Computed values

At the WC level, Sr2Pd4ZnGe3 in P-4m2 shows a D(E) averaged from about 0.2 eV below to about 0.2 eV above EF of 0.515 states/eV per atom.
At the LDA level, trigonal Y3PSb2 in P-3m1 (under biaxial strain of -0.75% in the (0001) plane) shows a D(E) averaged from about 0.2 eV below to about 0.2 eV above EF of 0.182 states/eV per atom.
According to MACE-MPA-0+D3(BJ) (machine-learned potential), perovskite MgGeO3 has a formation energy per atom of -2.30 eV/atom. When MgGeO3 (phase not stated) is measured, the formation enthalpy is -1208.3 kJ/mol (298 K).
At the PBEsol level, rhombohedral VCu3S3Te in R3m shows a unit cell dimension a of 7.854 angstrom, a c-axis lattice parameter of 9.014 angstrom, a mass density of 4.814 g cm⁻³ and a mean NN distance of 2.264 angstrom.
At the r²SCAN level, CuAlF6 in P-3 (-2.4% biaxial strain in the (0001) plane, other dimensions held) (remark: doubtful) shows a largest single-site spin moment (m_max) of 1.129 μB.
According to r²SCAN, δ-HfN (-1.2% axial strain in the [111] direction) has a D(E) averaged from about 0.2 eV below to about 0.2 eV above EF of 0.296 states/eV per atom, a ⟨vF⟩ of 11.02 10⁵ m/s, an energy relative to the unstrained structure of 1.801 meV per atom and an applied uniaxial stress (σ > 0 for tension) of -4.152 GPa.
According to MS-B86bl, monoclinic Mo3W2V2 in C2/m (remark: doubtful: it includes the strain energy of another functional's geometry) has a formation energy per atom of -0.12 eV/atom.
At the HSE06 level, Mg4CdZnS6 in P2/m shows a mean atomic volume of 17.8 A^3/atom.
At the rMS-RPBEl level, TiAl2 in I41/amd (-0.75% biaxial strain in the (001) plane) shows a calculated electronic band gap of 0.00 eV.
According to r²SCAN, orthorhombic Al4CuNi3 in Pmmm has a formation energy per atom of -0.59 eV/atom.
According to rev-vdW-DF2, LuInCl6 in C2/c has a formation energy per atom of -1.82 eV/atom.
At the MACE-MPA-0 (machine-learned potential) level, YSc2In2N5 in C2/m shows a Voigt–Reuss–Hill shear modulus of 104.8 GPa, a Young's modulus (Voigt–Reuss–Hill average) of 260.3 GPa, a highest Gamma-point phonon wavenumber of the calculated cell of 565.2 cm-1, an energy difference ΔE with respect to the Imm2 ordered configuration of -4.890 meV per atom, a Voigt-Reuss-Hill Poisson ratio ν_VRH of 0.242 and a polycrystalline longitudinal sound velocity of 7.024 km s⁻¹.
At the AM05 level, hexagonal BiAlRu3Y in P-6m2 (remark: doubtful: it includes the strain energy of another functional's geometry) shows a formation energy per atom of -0.03 eV/atom.
According to HSE06, tetragonal ZrS in P4/nmm has a D(E) averaged from about 0.2 eV below to about 0.2 eV above EF of 0.506 states/eV per atom and a ⟨vF⟩ of 6.222 10⁵ m/s.
At the OFR2 level, tetragonal Co8Ge in I4/mmm (remark: doubtful: it includes the strain energy of another functional's geometry) shows a formation energy per atom of 0.00 eV/atom.
At the BLYP level, Mo2CrNbN4 in P-3m1 shows a formation energy per atom of -0.71 eV/atom.
At the HSE06 level, cubic GaHf4S8 in F-43m shows a calculated electronic band gap of 0.00 eV.
According to MACE-MPA-0 (machine-learned potential), cubic CdRuBa2O6 in Fm-3m has a formation energy per atom of -1.88 eV/atom.
At the r2SCAN+D3(BJ) level, β-PbO in Pbcm shows an electron band mass of 0.34 m₀.
At the HSE06+BSE level, orthorhombic LaF3 in Pmmn (remark: doubtful) shows a lowest direct exciton binding energy of 1.418 eV, an optical gap (lowest bright exciton) of 7.878 eV and a refractive index n at 589 nm with electron-hole interaction of 1.669. Experiment gives LaF3 (P-3c1) a refractive index of 1.592 (single crystal, at 1064 nm, 300 K).
According to HSE06, chalcopyrite AlAgSe2 in I-42d (+0.5% axial strain in the [001] direction) has a calculated Eg (direct) of 2.322 eV, a median photon energy of the optical transitions of 6.598 eV, an energy relative to the unstrained structure of 0.054 meV per atom and an applied uniaxial stress (σ > 0 for tension) of 0.156 GPa. In the lab, unstrained AlAgSe2 (I-42d) shows a band gap of 2.55 eV.
At the PET-OMat-S (machine-learned potential) level, tetragonal AlNi2Nb in P4/mmm shows a lowest optical phonon frequency at Γ (imaginary shown as negative) of 156.1 cm-1.
At the r²SCAN level, tetragonal AgRb2Br7 in I4/mmm shows a mean atomic volume of 36.0 A^3/atom.
According to r²SCAN, tetragonal Ga2Sc3N5 in I-4m2 (under biaxial strain of -3.6% in the (001) plane) has an electron band mass of 0.92 m₀.